How well do first-principles methods describe CuSnF6 (R-3)?

Volume. Calculations give 14.63 Å³/atom with revPBE, 14.12 Å³/atom with SevenNet-l3i5 (machine-learned potential), 13.93 Å³/atom with CHGNet 0.3.0 (machine-learned potential), 13.4 Å³/atom with GGA-PBEsol, 14.48 Å³/atom with GGA-PBE and 14.01 Å³/atom with PET-OMat-S (machine-learned potential). Measurements give 13.12 Å³/atom (diffraction).

Lattice constant c. Calculations give 13.99 Å with GGA-PBE and 13.86 Å with GGA-PBEsol. Experiment gives 13.82 Å (LiSbF6 type).

Lattice constant a. Calculations give 5.356 Å with GGA-PBE and 5.174 Å with GGA-PBEsol. Measurements give 5.13 Å (diffraction).